Computed values

## Sn3S5Se in Cm, No. 8
PBE+D3(BJ) results
average layer-to-layer distance: 5.852 Å

## sillimanite (Al2SiO5) in Pnma, Cd substituting for Al (4-fold site), 1 in 8
PBEsol results
cell length a: 7.637 Å
b lattice parameter: 5.848 Å
unit cell dimension c: 7.678 Å
average bond length at the dopant site (4 nearest neighbors): 2.086 Å
atomic volume change ΔΩ/Ω0: 2.387 %

## thallium fluoride, 2D sheet
PBE results
EA: 2.1 eV

## orthorhombic magnesium silicon nitride (010) in Pna2_1, No. 33, film 13.0 angstroms in thickness
PBE results
VBM depth below vacuum: 5.5 eV

## GeSi4C in P3m1, No. 156
PBEsol results
formation energy: 0.3 eV atom⁻¹

## PdNi (11-20) in P-6m2, No. 187, film 5.4 angstroms in thickness
PBE results
average nearest-neighbor distance ⟨dNN⟩: 2.466 Å
film thickness (nucleus to nucleus): 4.251 Å
minimum distance between any two atoms: 2.389 Å

## WZ aluminum arsenide, Ge_Al center, dopant: Ge, 5.56%
HSE06 results
computed largest energy gap near the Fermi level: 1.002 eV
computed HOMO-LUMO energy gap ΔEHL: 0.000 eV
total spin magnetic moment of the cell: 1 μ_B
maximum local spin moment: 0.140 μ_B
lab value: undoped AlAs (F-43m): band gap = 2.16 eV (approximate)

## Ti2CN in Pmmn, No. 59
r2SCAN results
cell length a: 3.023 Å
b lattice parameter: 4.270 Å
unit cell dimension c: 6.069 Å

## ordered Sn0.6Ge0.4 in Cm, No. 8, neutral v_Ge center (site 2 of 4), germanium-rich, 30 atoms/cell
PBEsol results
defect formation energy: 1.3 eV

## KLaRu2O6 in Amm2, Sb substituting for Ru, 1 in 6
PBEsol results
substitution energy E_sub: -1.2 eV

## AlIn5P3As3 in Cm
PBEsol results
remark: doubtful: the gap is so narrow that the bands may be inverted
hole conductivity effective mass (directional harmonic mean): 0.063 mₑ

## TiVO4 in Cmmm, neutral Ti vacancy, 24-atom cell
WC results
remark: doubtful: the average over energy may be far from the value at the Fermi level itself, and can even change the other way
density of states within about 0.4 eV of the Fermi energy: 0.047 states/eV per atom

## CuPt-ordered GaAlAs2 in R3m, (11-20) surface, 16.1 Å film
HSE06@PBE results
computed electronic band gap: 1.5 eV

## Cd2AsBr in R3m, No. 160, 2D sheet, layer number N = 1
LDA results
remark: doubtful: it includes the strain energy of another functional's geometry
formation energy: -0.3 eV atom⁻¹

## IrNiGeSi in Pmm2, No. 25
r2SCAN results
density of states within about 0.2 eV of the Fermi energy: 0.280 states/eV per atom
Fermi-surface average of vF: 5.707 10⁵ m/s

## Ba2PdO3 (100) in Immm, No. 71, film 5.8 angstroms in thickness
PBE results
workfunction: 2.9 eV

## HfTa2C3 in I4/mmm, No. 139
MACE-MPA-0 (machine-learned potential) results
formation energy: -0.8 eV atom⁻¹

## Sr2HfZrO6 in I4/m, No. 87, F_O center (2-fold site), 1/18 substitution
PBE results
substitution energy E_sub: 1.4 eV

## Ag2Ni3Sn2 (010) in Cm, No. 8, film 8.0 angstroms in thickness
r2SCAN results
surface energy: 1.1 J/m^2

## LaTiSi2 in Pmn21, (110) surface, 10.1 Å film
LDA results
workfunction: 3.5 eV

## 2H-WSSe in P63mc, sheet, 2 layers
HSE06@PBE results
computed electronic band gap: 1.6 eV
lab value: WSSe (P3m1): optical gap = 1.84 eV (film, 1 layer, photoluminescence band centre)

## InGaO3 in P6_3/mmc, No. 194, Zn_Ga center, 1/6 substitution
PBE results
total spin magnetic moment of the cell: 1 μ_B
maximum local spin moment: 0.134 μ_B

## manganese phosphide (100) in Pnma, No. 62, film 10.3 angstroms in thickness
PBEsol results
surface energy: 2.9 J/m^2

## B2NP in R3m
HSE06 results
computed minimum vertical band gap: 2.317 eV